With BLYP, we obtain for Sn₂Ni₂CuAg₃ (No. 115) (remark: doubtful: it relaxed to a cell whose proportions differ from the given one's by over 8%) a formation enthalpy of 0.19 eV atom⁻¹.
With AM05, we obtain for Hf2TiNbN4 (Pmmm) a formation enthalpy of -1.84 eV atom⁻¹.
Calculations on Mg2Zn3SeTe4 (Imm2) with LDA yield a formation enthalpy of -0.61 eV atom⁻¹.
Calculations on MoCr₂O₉ (No. 123) with r2SCAN (remark: doubtful: it includes the strain energy of another functional's geometry) yield a formation enthalpy of -1.42 eV atom⁻¹.
With vdW-DF-C09, we obtain for CoCu3 (Cmmm) (remark: doubtful: it includes the strain energy of another functional's geometry) a formation enthalpy of 0.12 eV atom⁻¹.
Calculations on PtHgAs₂ (No. 160) with PET-MAD-S 1.6 (machine-learned potential) yield a formation enthalpy of 0.10 eV atom⁻¹.
With MACE-MPA-0 (machine-learned potential), we obtain for Na₂Rb₂OBr₂ (No. 139) (remark: doubtful: it includes the strain energy of another functional's geometry) a formation enthalpy of -1.44 eV atom⁻¹.
Calculations on HfSe₂ (No. 225) with PBE yield a formation enthalpy of -0.96 eV atom⁻¹.
With r2SCAN, we obtain for Mg2Sn2GeO8 (C2/m) a formation enthalpy of -2.14 eV atom⁻¹.
As measured, AlP (F-43m) has a formation enthalpy of -164.5 kJ/mol (298 K, relative to white phosphorus). With LAK, we obtain for cubic AlP a formation enthalpy of -0.76 eV atom⁻¹.
With PBE+U, we obtain for β-VAgO₃ (No. 8) a formation enthalpy of -1.74 eV atom⁻¹.
Calculations on Zr₂CaPbO₆ (No. 123) with r2SCAN+rVV10 yield a formation enthalpy of -3.08 eV atom⁻¹.
Measurements on InS (Pnnm) find a formation enthalpy of -138.1 kJ/mol (298.15 K). Calculations on InS (No. 12) with SCAN (remark: doubtful: it includes the strain energy of another functional's geometry) yield a formation enthalpy of -0.67 eV atom⁻¹.
Calculations on SnSi₃O₈ (No. 71) with PBE yield a formation enthalpy of -2.25 eV atom⁻¹.
With rSCAN, we obtain for Ni2InSb (Immm) (remark: doubtful: it includes the strain energy of another functional's geometry) a formation enthalpy of 0.09 eV atom⁻¹.
With rev-vdW-DF2, we obtain for BiAgSeCl₂ (No. 63) a formation enthalpy of -0.68 eV atom⁻¹.
With PBE, we obtain for SnTiBa₂O₆ (No. 225) a formation enthalpy of -2.60 eV atom⁻¹.
In experiments on TiCo (Pm-3m), the formation enthalpy is -82.6 kJ/mol (298 K, direct synthesis calorimetry). Calculations on TiCo (No. 221) with PBEsol yield a formation enthalpy of -0.41 eV atom⁻¹.
With PET-OMat-S (machine-learned potential), we obtain for SnSi₄Ge₅ (No. 8) a formation enthalpy of 0.05 eV atom⁻¹.
Measurements on TiBaO3 (P4mm) find a formation enthalpy of -394.8 kcal/mol, or -3.424 eV/atom. With MS2, we obtain for cubic TiBaO₃ (remark: doubtful: it includes the strain energy of another functional's geometry) a formation enthalpy of -3.20 eV atom⁻¹.
With MS2, we obtain for IrMoSiGe (No. 25) (remark: doubtful: it includes the strain energy of another functional's geometry) a formation enthalpy of -0.16 eV atom⁻¹.
Experiment gives ZnO (P63mc) a formation enthalpy of -350.5 kJ/mol, or -1.816 eV/atom (hexagonal, 298 K). With PBEsol, we obtain for wurtzite ZnO (P63mc) a formation enthalpy of -1.49 eV atom⁻¹.
Calculations on GaBNAs (No. 187) with r2SCAN+D4 yield a formation enthalpy of 0.08 eV atom⁻¹.
With LDA, we obtain for InTaZrC (No. 187) (remark: doubtful: it includes the strain energy of another functional's geometry) a formation enthalpy of -0.64 eV atom⁻¹.